## Cu2ClBr in P42cm
PBE+D3(BJ) results
lattice parameter a: 3.877 Å
lattice constant c: 11.96 Å

## Hf1 S1 Se1 in C2/m
r2SCAN+D3(BJ) results
lattice parameter a: 13.66 Å
unit-cell parameter b: 3.681 Å
lattice constant c: 6.368 Å
ρ: 6.732 g cm⁻³
mean distance to the closest neighbouring atom: 2.576 Å
angle β between the conventional lattice vectors a and c: 116.9 degrees

## Ge1 O8 Si2 Sn1 in P1, neutral vacant oxygen site (VO) (site 2 of 8), 24-atom cell, chemical potentials of the pure elements
DFT-PBEsol results
E_form: 3.5 eV

## NaTaN2 in R-3m, (11-20) surface, 9.3 Å film
revTPSS results
remark: doubtful: it includes the strain energy of another functional's geometry
surface energy: 1.5 J/m2

## rock salt niobium(IV) carbide
RPBE results
N(E) within ~0.2 eV of EF: 0.372 states/eV per atom
avg. Fermi velocity vF: 8.006 10⁵ m/s

## Ge3 Si2 Sn1(010) in Imm2, 18.2-Å-thick slab passivated with hydrogen
DFT-HSE06 results
calculated minimum vertical band gap: 1.073 eV

## Al1 As2 K2 Na1(010) in Ibam, 22.7 Å thin film
DFT-r2SCAN results
remark: doubtful: it includes the strain energy of another functional's geometry
surface energy: 0.2 J/m2

## C1 Si3 in Imm2, boron-on-silicon substitution (BSi) (site 3 of 3), 1 out of 24
DFT-PBEsol results
substitution energy E_sub: 0.8 eV

## Na1 P1 Sn1(11-20) in P63mc, 7.9 Å thin film
PBE0@PBE results
IP: 4.3 eV

## Al2 Ga2 Ge1 O8 in C2/m, neutral vacant oxygen site (VO) (next to 1 Ga and 2 Ge), supercell size: 26 atoms
PBE0@PBE results
calculated max. energy gap near EF: 4.390 eV
calculated ε(lowest unoccupied) − ε(highest occupied): 4.390 eV

## N6 Ta5 V1 in P-6
BLYP results
heat of formation: -1.3 eV per atom

## VOCl in Pmmn
r2SCAN+D3(BJ) results
largest single-site spin moment (m_max): 1.876 μB
measured: ordered moment 1.48 μB (orthorhombic, for V, 4 K)

## WGeSi in I4mm, (110) surface, 7.0 Å film
optB86b-vdW results
work function: 4.6 eV

## Co1 Ni1 Si4(101) in P4/mmm, 6.2 Å thin film
DFT-PBE results
work function: 5.0 eV

## Ca1 Fe1 Mn1 P2(100) in I-4m2, 7.6 Å thin film
PET-OMat-S (machine-learned potential) results
surface energy: 1.6 J/m2

## D03 Fe3Ga in Fm-3m
MACE-MPA-0 (machine-learned potential) results
heat of formation: -0.1 eV per atom

## Sc4 Se1 Te5, two-dimensional (2D) nanosheet
DFT-r2SCAN results
electron affinity: 4.9 eV

## C2 Si1 Ta1 in P3m1
SevenNet-0 (machine-learned potential) results
C44: 52.31 GPa
Poisson's ratio νH in the Hill approximation: 0.345

## germanium(111), 9.8-Å-thick slab passivated with hydrogen
DFT-PBEsol results
IP: 4.5 eV

## Ta2O5 in Cmmm, (010) surface, 19.5 Å film
MACE-MPA-0+D3(BJ) (machine-learned potential) results
surface energy: 0.9 J/m2

## La4Hf3TiO14 in R-3m
MACE-MPA-0 (machine-learned potential) results
bulk elastic modulus: 177 GPa

## C1 Cs1 N1(010) in Amm2, 8.6 Å thin film
DFT-PBEsol results
calculated band gap: 4.3 eV

## Ga4 S1 Se1 Te2 in P3m1, neutral vacant gallium site (VGa) (site 1 of 4), 32-atom cell, chemical potentials of the pure elements
r2SCAN+rVV10 results
remark: doubtful: it includes the strain energy of another functional's geometry
E_form: 2.2 eV

## 3R-molybdenum ditelluride
HSE06@PBE results
calculated minimum vertical band gap: 1.623 eV
measured: MoTe2 (P63/mmc): smallest direct gap 1.06 eV (spectroscopic ellipsometry)

## Bi1 S3 Sb1 in P21/m
PET-OMAD-S+D3(BJ) (machine-learned potential) results
V/N: 23 Å^3/atom

## double perovskite Sr2LiReO6 in Fm-3m
DFT (LDA) results
heat of formation: -2.9 eV per atom

## Ge1 Sb2 Sn1 Te5(010) in Cm, 12.2 Å thin film
MACE-MPA-0 (machine-learned potential) results
surface energy: 0.1 J/m2

## monoclinic HfO2 in P21/c, (001) surface, 10.5 Å film
HSE06@PBE results
IP: 8.4 eV

## HfTiGe2Si2 in F222, (110) surface, 8.6 Å film
DFT-PBE results
work function: 4.0 eV

## Ag1 Co1(11-20) in P-6m2, 8.1 Å thin film
DFT-PBE results
total magnetic moment per atom: 0.9 μB/atom

## O8 Si3 Sn1 in C2/m
DFT-PBEsol results
calculated max. energy gap near EF: 3.355 eV
calculated ε(lowest unoccupied) − ε(highest occupied): 3.355 eV

## C3 Nb1 Si2 in P3m1
DFT-PBEsol results
N(E) within ~0.4 eV of EF: 0.304 states/eV per atom